- Ho<sub>3</sub>Co<sub>2</sub>Ge<sub>3</sub> (space group Cmcm): DFT-r2SCAN K<sub>0</sub> 103 GPa
- CoNi4Rh4 (space group I4/mmm): DFT-r2SCAN K<sub>0</sub> 223 GPa
- YPd5In2 (space group I4/mmm): DFT-r2SCAN K<sub>0</sub> 134 GPa
- BaIr<sub>3</sub>Ga<sub>2</sub> (space group P6/mmm): DFT-r2SCAN K<sub>0</sub> 155 GPa
- La3Ti2O7 (space group Fmmm): r2SCAN+U K<sub>0</sub> 167 GPa
- Ag<sub>2</sub>IrF<sub>8</sub> (space group C2/m): r2SCAN+rVV10 K<sub>0</sub> 38 GPa
- CaTi<sub>4</sub>O<sub>9</sub> (space group P4/n): DFT-r2SCAN K<sub>0</sub> 41 GPa
- Mn2CuGe (space group P4/mmm): DFT-r2SCAN K<sub>0</sub> 101 GPa
- tetragonal LaVO<sub>4</sub> (space group I4<sub>1</sub>/amd): DFT-r2SCAN K<sub>0</sub> 115 GPa; vs lab value: LaVO4 (I41/amd): bulk modulus 93 GPa (nanostructure, high-pressure XRD)
- orthorhombic CaTiO<sub>3</sub> (space group Pnma): DFT-r2SCAN K<sub>0</sub> 191 GPa; vs lab value: bulk modulus 171 GPa (GdFeO3-type perovskite, isothermal, from high-pressure compression)
- FeRh2Zn (space group P4/mmm): DFT-r2SCAN K<sub>0</sub> 208 GPa
- CaLa<sub>2</sub>MgCo (space group P4/mmm): DFT-r2SCAN K<sub>0</sub> 38 GPa
- Y<sub>5</sub>PdAu<sub>4</sub> (space group P4/mmm): DFT-r2SCAN K<sub>0</sub> 95 GPa
- MnScCr<sub>2</sub>Se<sub>6</sub> (space group R3): DFT-r2SCAN K<sub>0</sub> 74 GPa
- C<sub>14</sub>H<sub>9</sub>CuN<sub>6</sub>S (space group P-1): r2SCAN+rVV10 K<sub>0</sub> 18 GPa
- SrCa<sub>3</sub>GeSi<sub>3</sub> (space group Pmm2): DFT-r2SCAN K<sub>0</sub> 52 GPa
- C<sub>9</sub>H<sub>16</sub>O<sub>5</sub>Si<sub>2</sub> (space group C2/c): r2SCAN+rVV10 K<sub>0</sub> 12 GPa
- Ca2Zr7O16 (space group R-3): DFT-r2SCAN K<sub>0</sub> 184 GPa
- Y<sub>2</sub>Pt<sub>9</sub>Al (space group Cmmm): DFT-r2SCAN K<sub>0</sub> 195 GPa
- SrSeO<sub>4</sub> (space group Cmce): DFT-r2SCAN K<sub>0</sub> 59 GPa
- GdRu<sub>4</sub>B<sub>4</sub> (space group I4<sub>1</sub>/acd): DFT-r2SCAN K<sub>0</sub> 255 GPa
- Er2Ni2In (space group P4/mbm): DFT-r2SCAN K<sub>0</sub> 94 GPa
- Cu<sub>2</sub>FeGaO<sub>4</sub> (space group P-3m1): r2SCAN+U K<sub>0</sub> 167 GPa
- Ru<sub>2</sub>FeSn (space group Fm-3m): DFT-r2SCAN K<sub>0</sub> 219 GPa
- Zn3TeO6 (space group C2/c): DFT-r2SCAN K<sub>0</sub> 152 GPa
- Sc2Cu3Si (space group P63/mmc): DFT-r2SCAN K<sub>0</sub> 125 GPa
- Ta<sub>2</sub>VW<sub>3</sub> (space group P4/mmm): DFT-r2SCAN K<sub>0</sub> 256 GPa
- Sc<sub>2</sub>NiAg (space group Fm-3m): DFT-r2SCAN K<sub>0</sub> 102 GPa
- La<sub>2</sub>Ni<sub>4</sub>AgP<sub>3</sub> (space group P-4m2): DFT-r2SCAN K<sub>0</sub> 136 GPa
- Ca3Mg2Zn2 (space group C2/m): DFT-r2SCAN K<sub>0</sub> 32 GPa
- Pt3CuAu2 (space group P-3m1): DFT-r2SCAN K<sub>0</sub> 211 GPa
- In<sub>2</sub>Cr<sub>3</sub>O<sub>8</sub> (space group C2/m): r2SCAN+U K<sub>0</sub> 185 GPa